Calculated properties

formula; symmetry; case; expt.; method; remark; result
HfTe5; Cmcm; hole transport; -; r²SCAN + SOC; The undoped crystal's own electrons and holes change the coefficient by 10 μV/K or more up to 10¹⁹ per cm³ at 300 K, up to 10²⁰ at 600 K and up to 10²⁰ at 900 K, and the second set's often at heavier doping and lower temperature too. Those values, of which some even have their sign reversed, hang on the overlap, and on giving electrons and holes the same relaxation time. r2SCAN can close a real gap. HSE06 gives these bands a gap of 0.06 eV; thermopower S with 1e+20 carriers/cm³ at 300 K 73 μV K⁻¹
Ti3Cu4Si4; Immm; -; -; r²SCAN + SOC; -; "MAE per unit volume 0.0092 MJ/m³; magnetocrystalline anisotropy energy 0.0029 meV per magnetic atom"
MoO2F2; Cmcm; -; -; r²SCAN+rVV10 and r²SCAN; -; polaron effective mass m*p (electron) 1.8 mₑ
Ba5Zn4; C2/m; -; -; r2SCAN; -; average volume per atom 36.4 Å³/atom
BaAu4Bi2; I4/mmm; -; -; r²SCAN+rVV10; -; "Au quadrupolar coupling constant CQ (absolute value) 114 MHz; highest-frequency Au NQR line 57.1 MHz"
PtCu6Zn; P4/mmm; -; -; r2SCAN; -; "electric field gradient (EFG) Vzz at platinum nuclei 6.24 ×10²¹ V/m²; EFG asymmetry parameter η at the Pt site 0.00"
SrTiIr; P4/nmm; -; -; r2SCAN; elastically unstable; "C11 60.5 GPa; C12 79.0 GPa; C13 24.4 GPa; C33 16.7 GPa; C44 18.2 GPa; C66 30.9 GPa"
SrCuSeF; P4/nmm; -; SrCuSeF (P4/nmm): band gap = 2.8 eV (film, UV-vis-NIR optical transmission); GW (G₀W₀@r²SCAN); -; theoretical band gap Eg 2.84 eV